cubic PtFe (Pm-3m) was studied in r²SCAN (remark: not the ground state), where its magnetic moment per atom equals 1.80 μ_B/atom. When PtFe (L1_0, P4/mmm) is measured, the saturation moment per atom is 1.7 μB (approximate value, magnetometry).

Within GGA-PBE, tetragonal MgCd2ZnS4 (I-4) is found to have a V/N of 23.7 Å3/atom.

Within GGA-PBEsol, Li7TaO6 (R3) is found to have a calculated direct gap Eg,dir of 4.719 eV.

Within LDA, orthorhombic SnGe7 (Pmm2) is found to have an electronic density of states near the Fermi level (within about 0.2 eV) of 0.018 states/eV per atom.

Within r²SCAN, Ga6AlSb7 (Imm2) is found to have an electron effective mass m* of 0.03 m₀.

orthorhombic PdNiGe2 (Pmc2_1) ([010] axis strained uniaxially by -2.25%) was studied in PW91, where its electronic density of states near the Fermi level (within about 0.2 eV) equals 0.247 states/eV per atom.

Within PBE+D3(BJ), tetragonal Sr2InSbO6 (P4/mmm) is found to have a formation energy per atom of -2.09 eV/atom.

HT-LiCoO2 ([0001] axis strained uniaxially by +3%) was studied in SevenNet-0 (machine-learned potential), where its elastic strain energy equals 2.350 meV/atom and its stress along the uniaxial loading direction (positive for tension) equals 3.102 GPa.

orthorhombic Ti2NbVSi4 (Pmmm) ((001) in-plane biaxial strain of -1.5%) was studied in GGA-PBE, where its calculated energy band gap equals 0.00 eV.

BaSrMn2O6 (Fm-3m) was studied in MACE-MPA-0 (machine-learned potential) (remark: not the ground state; without LO-TO splitting), where its ω_max(Γ) equals 388 1/cm.

orthorhombic PtCoGeSi (Pmn2_1) was studied in PET-OMat-S (machine-learned potential) (remark: without LO-TO splitting), where its ω_max(Γ) equals 370 1/cm.

Within r²SCAN, tetragonal Cs3BrI2 (I4/mmm) is found to have a V/N of 56.0 Å3/atom.

tetragonal InGaO3 (I4/mcm) was studied in GGA-PBEsol, where its unit-cell edge length a equals 5.440 Å, its unit-cell parameter c equals 7.315 Å, its crystallographic density Dx equals 7.136 g/cm³, its average nearest-neighbor distance equals 1.989 Å, its minimum first-shell distance around In equals 2.231 Å and its longest In–X distance (X = first-shell neighbor) equals 2.231 Å.

cubic TiO2 (Fd-3m) ((110) in-plane biaxial strain of -2.25%) was studied in RPBE, where its elastic strain energy equals 7.062 meV/atom and its mean biaxial stress (tension positive) equals -1.925 GPa.

cubic CaCl2 (Fm-3m) was studied in PBE0@PBE, where its calculated energy band gap equals 7.18 eV. Experiment gives CaCl2 (Pnnm) a band gap of 10.5 eV (single crystal, XPS and quantum yield).

hexagonal Mo2SSe3 (P-6m2) was studied in GFN1-xTB (tight binding) (remark: doubtful: it relaxed to a cell whose proportions differ from the given one's by over 8%), where its V/N equals 19.6 Å3/atom.

Within GGA-PBEsol, tetragonal YTaO4 (P-4m2) (pressure: 12 GPa) is found to have a calculated energy band gap of 2.17 eV. In experiments on YTaO4 (phase not stated) at ambient pressure, the optical gap is 5.1 eV (absorbance spectrum).

Within revPBE, tetragonal CaPbAl4S8 (P422) is found to have a mh* (harmonic average over directions) of 1.361 m₀.

Within HSE06@PBE, GaAlN2 (Pmn21) is found to have a calculated energy band gap of 4.03 eV.

Within MACE-MPA-0 (machine-learned potential), monoclinic RhCuAl2 (P2/m) is found to have a minimum optical phonon frequency ω_min at the Γ point (imaginary modes negative) of 98.12 1/cm.

Within revPBE, trigonal Ge2As2Te5 (P-3m1) ([11-20] axis strained uniaxially by +1%) (remark: doubtful: the k-points may have missed a band edge, or a crossing of bands) is found to have a calculated energy band gap of 0.25 eV.

Within GGA-PBEsol, orthorhombic HfTa2Ge6 (C222) is found to have an electronic density of states near the Fermi level (within about 0.2 eV) of 0.245 states/eV per atom.

cubic RbBr (Pm-3m) (+2% biaxial strain in (001), no Poisson relaxation) was studied in PBEsol+D3(BJ) (remark: without LO-TO splitting), where its ω_max(Γ) equals 82 1/cm. Experimentally, RbBr (Fm-3m) has a highest zone-centre phonon of 88 cm⁻¹ (film, far-infrared transmission).

tetragonal HfTiS4 (P-4m2) was studied in HSE06, where its calculated energy band gap equals 1.08 eV.